{"compound": "Ruddlesden-Popper Ba2ZrO4", "space_group": "I4/mmm", "system": "at 3 GPa", "method": "DFT (LDA)", "volume [Å³ per atom]": 15.9, "experimental value": "Ba2ZrO4 (I4/mmm) at ambient pressure: volume = 17.16 Å³/atom (diffraction)"}
{"compound": "Ag2CdSnSTe3", "space_group": "Cm", "method": "PET-OMat-S (machine-learned potential)", "formation energy [eV per atom]": -0.26}
{"compound": "TiWC", "space_group": "I4_1md", "method": "DFT-PBEsol", "elastic constant C33 [GPa]": 301.7, "elastic constant C44 [GPa]": 122.5, "Poisson's ratio (Hill average)": 0.289, "longitudinal speed of sound in a polycrystal [km/s]": 6.028, "transverse speed of sound in a polycrystal [km/s]": 3.282, "elastic Debye temperature [K]": 472.2}
{"compound": "LiAlSn2O6", "space_group": "R3", "method": "DFT-r2SCAN", "static dielectric constant": 11.2}
{"compound": "La4Ag3Zn", "space_group": "P4/mmm", "method": "vdW-DF3-opt2", "volume [Å³ per atom]": 26.7}
{"compound": "ScZrN", "space_group": "P-6m2", "method": "DFT-PBEsol", "remark": "without LO-TO splitting", "highest zone-center phonon [cm⁻¹]": 556}
{"compound": "TiNi5", "space_group": "Cmmm", "system": "-3% uniaxial strain along [001], other dimensions held", "method": "MEAM (force field)", "lowest optical phonon at the zone centre (negative if imaginary) [cm⁻¹]": 138.5}
{"compound": "MgHg3Te4", "space_group": "P-4m2", "method": "PET-OMAD-S+D3(BJ) (machine-learned potential)", "remark": "without LO-TO splitting", "highest zone-center phonon [cm⁻¹]": 263}
{"compound": "NiAs-type NbS", "space_group": "P6_3/mmc", "system": "+2% uniaxial strain along [1-100], other dimensions held", "method": "DFT-HSE06", "density of states within about 0.2 eV of the Fermi level [states/eV per atom]": 0.551, "mean Fermi velocity [10⁵ m/s]": 6.544, "energy relative to the unstrained cell [meV/atom]": 5.334, "uniaxial stress, positive in tension [GPa]": 5.535}
{"compound": "TaTiSi2C4", "space_group": "P3m1", "method": "PET-OMAD-S (machine-learned potential)", "formation energy [eV per atom]": -0.07}
{"compound": "AgCuSn", "space_group": "I4mm", "method": "LDA (VWN)", "density of states within about 0.2 eV of the Fermi level [states/eV per atom]": 0.281}
{"compound": "Rh3Pd3Zn3InGa2", "space_group": "Cmm2", "method": "DFT-HSE06", "lowest optical phonon at the zone centre (negative if imaginary) [cm⁻¹]": 69.55}
{"compound": "GaAlB2N4", "space_group": "R3m", "method": "DSH", "theoretical band gap [eV]": 4.81}
{"compound": "MgZnGeSe2S2", "space_group": "C2", "method": "DFT-r2SCAN", "mean electronic relative permittivity": 5.603, "long-wavelength refractive index (mean over directions)": 2.367}
{"compound": "CH2ClF", "space_group": "P21", "system": "at 4 GPa", "method": "PBEsol+D3", "lowest optical phonon at the zone centre (negative if imaginary) [cm⁻¹]": 106.4}
{"compound": "TaWMo2As4", "space_group": "Pmm2", "method": "MS-PBEl", "remark": "doubtful: it includes the strain energy of another functional's geometry", "formation energy [eV per atom]": -0.22}